First-principles data

orthorhombic LaFeO3 (Pnma), at 300 K by r2SCAN+U → lattice thermal conductivity κ_L 4.9 W m-1 K-1, isotopically pure lattice thermal conductivity 5.0 W m-1 K-1, κ_lat (grain size 100 nm) 3.2 W m-1 K-1, lattice thermal diffusivity α_L 1.8 mm²/s, C_V/V 2.78 MJ/(m³ K), anharmonic phonon linewidth as a percentage of phonon frequency (weighted by heat capacity) 2.9
TbKGeS4 (P21), at 600 kelvin by r2SCAN+rVV10 → lattice thermal conductivity (κ_l) along [100] 0.87 W m-1 K-1, b-axis lattice thermal conductivity 0.72 W m-1 K-1, lattice thermal conductivity along the c axis 0.42 W m-1 K-1
TiAl3Mg2S8 (R-3m), at 300 kelvin by DFT-r2SCAN → lattice thermal conductivity κ_L 7.4 W m-1 K-1, isotopically pure lattice thermal conductivity 7.5 W m-1 K-1, κ_lat (grain size 100 nm) 4.6 W m-1 K-1, lattice thermal diffusivity α_L 4.0 mm²/s, C_V/V 1.88 MJ/(m³ K), anharmonic phonon linewidth as a percentage of phonon frequency (weighted by heat capacity) 1.8
C11b molybdenum digermanide, at 600 kelvin by DFT-r2SCAN (remark: metallic, and in good metals electrons carry most of the heat; by r2SCAN, their part is 27 W/(m K) at 300 K; the lattice part leaves out scattering by electrons, so may be too high) → lattice thermal conductivity κ_L 10 W m-1 K-1, isotopically pure lattice thermal conductivity 12 W m-1 K-1, κ_lat (grain size 100 nm) 8.6 W m-1 K-1, lattice thermal diffusivity α_L 3.9 mm²/s, C_V/V 2.71 MJ/(m³ K), anharmonic phonon linewidth as a percentage of phonon frequency (weighted by heat capacity) 0.88
Li2TeO4 (P4122), at 300 K by DFT-r2SCAN → lattice thermal conductivity κ_L 4.1 W m-1 K-1, isotopically pure lattice thermal conductivity 4.2 W m-1 K-1, κ_lat (grain size 100 nm) 2.8 W m-1 K-1, lattice thermal diffusivity α_L 1.5 mm²/s, C_V/V 2.77 MJ/(m³ K), anharmonic phonon linewidth as a percentage of phonon frequency (weighted by heat capacity) 2.8
Ga2BaSe4 (Cccm), at 600 kelvin by r2SCAN+rVV10 → lattice thermal conductivity (κ_l) along [100] 2.0 W m-1 K-1, b-axis lattice thermal conductivity 0.98 W m-1 K-1, lattice thermal conductivity along the c axis 0.81 W m-1 K-1
CdSnGeAsP (P1), at 600 K by DFT-r2SCAN → lattice thermal conductivity (κ_l) along [100] 1.7 W m-1 K-1, b-axis lattice thermal conductivity 1.5 W m-1 K-1, lattice thermal conductivity along the c axis 1.1 W m-1 K-1
SnMg2SiAs4 (I-4), at 600 kelvin by r2SCAN+rVV10 → lattice thermal conductivity (κ_l) along [100] 6.0 W m-1 K-1, b-axis lattice thermal conductivity 6.0 W m-1 K-1, lattice thermal conductivity along the c axis 6.0 W m-1 K-1
Mn2CaF6 (P42/mnm), at 300 kelvin by r2SCAN+U → lattice thermal conductivity κ_L 4.5 W m-1 K-1, isotopically pure lattice thermal conductivity 4.5 W m-1 K-1, κ_lat (grain size 100 nm) 3.9 W m-1 K-1, lattice thermal diffusivity α_L 1.7 mm²/s, C_V/V 2.60 MJ/(m³ K), anharmonic phonon linewidth as a percentage of phonon frequency (weighted by heat capacity) 3.8
Tc2Nd2O7 (Fd-3m), at 600 kelvin by DFT-r2SCAN → lattice thermal conductivity κ_L 2.3 W m-1 K-1, isotopically pure lattice thermal conductivity 2.3 W m-1 K-1, κ_lat (grain size 100 nm) 1.8 W m-1 K-1, lattice thermal diffusivity α_L 0.76 mm²/s, C_V/V 2.99 MJ/(m³ K), anharmonic phonon linewidth as a percentage of phonon frequency (weighted by heat capacity) 6.9
SnAgLa3Se7 (P63), at 300 kelvin by r2SCAN+rVV10 → lattice thermal conductivity κ_L 1.2 W m-1 K-1, isotopically pure lattice thermal conductivity 1.2 W m-1 K-1, κ_lat (grain size 100 nm) 0.88 W m-1 K-1, lattice thermal diffusivity α_L 0.77 mm²/s, C_V/V 1.51 MJ/(m³ K), anharmonic phonon linewidth as a percentage of phonon frequency (weighted by heat capacity) 1.9
HfZnBa2S5 (Cmc21), at 600 kelvin by r2SCAN+rVV10 → lattice thermal conductivity (κ_l) along [100] 1.6 W m-1 K-1, b-axis lattice thermal conductivity 0.57 W m-1 K-1, lattice thermal conductivity along the c axis 0.73 W m-1 K-1
triclinic bismuth tantalate, at 300 kelvin by DFT-r2SCAN → lattice thermal conductivity κ_L 2.1 W m-1 K-1, isotopically pure lattice thermal conductivity 2.1 W m-1 K-1, κ_lat (grain size 100 nm) 1.8 W m-1 K-1, lattice thermal diffusivity α_L 0.85 mm²/s, C_V/V 2.42 MJ/(m³ K), anharmonic phonon linewidth as a percentage of phonon frequency (weighted by heat capacity) 4.0
AlSiTe3 (P-31m), at 600 K by r2SCAN+rVV10 → lattice thermal conductivity κ_L 2.3 W m-1 K-1, isotopically pure lattice thermal conductivity 2.3 W m-1 K-1, κ_lat (grain size 100 nm) 1.8 W m-1 K-1, lattice thermal diffusivity α_L 1.6 mm²/s, C_V/V 1.39 MJ/(m³ K), anharmonic phonon linewidth as a percentage of phonon frequency (weighted by heat capacity) 4.5
Y3MnGaS7 (P63), at 600 K by DFT-r2SCAN → lattice thermal conductivity κ_L 1.1 W m-1 K-1, isotopically pure lattice thermal conductivity 1.1 W m-1 K-1, κ_lat (grain size 100 nm) 0.95 W m-1 K-1, lattice thermal diffusivity α_L 0.56 mm²/s, C_V/V 1.94 MJ/(m³ K), anharmonic phonon linewidth as a percentage of phonon frequency (weighted by heat capacity) 5.2
SnPbTe2 (R-3m), at 300 kelvin by r2SCAN+rVV10 → lattice thermal conductivity κ_L 1.1 W m-1 K-1, isotopically pure lattice thermal conductivity 1.1 W m-1 K-1, κ_lat (grain size 100 nm) 1.1 W m-1 K-1, lattice thermal diffusivity α_L 0.92 mm²/s, C_V/V 1.24 MJ/(m³ K), anharmonic phonon linewidth as a percentage of phonon frequency (weighted by heat capacity) 6.5 [lab value: Pb0.5Sn0.5Te (alloy, Fm-3m): thermal conductivity 0.77 W/(m K) (295 K, less the electrons' part)]
calcite-type gallium borate, at 300 kelvin by DFT-r2SCAN → lattice thermal conductivity κ_L 17 W m-1 K-1, isotopically pure lattice thermal conductivity 17 W m-1 K-1, κ_lat (grain size 100 nm) 11 W m-1 K-1, lattice thermal diffusivity α_L 5.8 mm²/s, C_V/V 2.93 MJ/(m³ K), anharmonic phonon linewidth as a percentage of phonon frequency (weighted by heat capacity) 1.1
MgF2 (Pbcn), at 300 K by DFT-r2SCAN → lattice thermal conductivity κ_L 14 W m-1 K-1, isotopically pure lattice thermal conductivity 14 W m-1 K-1, κ_lat (grain size 100 nm) 11 W m-1 K-1, lattice thermal diffusivity α_L 4.6 mm²/s, C_V/V 3.12 MJ/(m³ K), anharmonic phonon linewidth as a percentage of phonon frequency (weighted by heat capacity) 1.1 [lab value: MgF2 (P42/mnm): thermal conductivity 14.6 W/(m K) (polycrystal, Irtran 1)]
α-quartz-type gallium arsenate, at 300 kelvin by DFT-r2SCAN → lattice thermal conductivity κ_L 4.0 W m-1 K-1, isotopically pure lattice thermal conductivity 4.0 W m-1 K-1, κ_lat (grain size 100 nm) 2.9 W m-1 K-1, lattice thermal diffusivity α_L 1.9 mm²/s, C_V/V 2.13 MJ/(m³ K), anharmonic phonon linewidth as a percentage of phonon frequency (weighted by heat capacity) 2.2
PdCoTeO6 (P-31c), at 300 kelvin by r2SCAN+U → lattice thermal conductivity κ_L 14 W m-1 K-1, isotopically pure lattice thermal conductivity 14 W m-1 K-1, κ_lat (grain size 100 nm) 8.2 W m-1 K-1, lattice thermal diffusivity α_L 5.2 mm²/s, C_V/V 2.71 MJ/(m³ K), anharmonic phonon linewidth as a percentage of phonon frequency (weighted by heat capacity) 0.74
Al3CuAs2Se2 (P-4m2), at 600 kelvin by DFT-r2SCAN → lattice thermal conductivity κ_L 4.5 W m-1 K-1, isotopically pure lattice thermal conductivity 4.5 W m-1 K-1, κ_lat (grain size 100 nm) 2.7 W m-1 K-1, lattice thermal diffusivity α_L 2.5 mm²/s, C_V/V 1.81 MJ/(m³ K), anharmonic phonon linewidth as a percentage of phonon frequency (weighted by heat capacity) 2.8
ZnRb2Cs2As2 (R-3m), at 300 kelvin by r2SCAN+rVV10 → lattice thermal conductivity (κ_l) along [100] 0.78 W m-1 K-1, b-axis lattice thermal conductivity 0.78 W m-1 K-1, lattice thermal conductivity along the c axis 0.57 W m-1 K-1
GaCuTeSe (R3m), at 300 kelvin by r2SCAN+rVV10 (remark: metallic, and in good metals electrons carry most of the heat; the lattice part leaves out scattering by electrons, so may be too high) → lattice thermal conductivity κ_L 6.6 W m-1 K-1, isotopically pure lattice thermal conductivity 6.7 W m-1 K-1, κ_lat (grain size 100 nm) 3.9 W m-1 K-1, lattice thermal diffusivity α_L 4.1 mm²/s, C_V/V 1.61 MJ/(m³ K), anharmonic phonon linewidth as a percentage of phonon frequency (weighted by heat capacity) 2.0
ScYN2 (R-3m), at 300 kelvin by DFT-r2SCAN → lattice thermal conductivity (κ_l) along [100] 15 W m-1 K-1, b-axis lattice thermal conductivity 15 W m-1 K-1, lattice thermal conductivity along the c axis 14 W m-1 K-1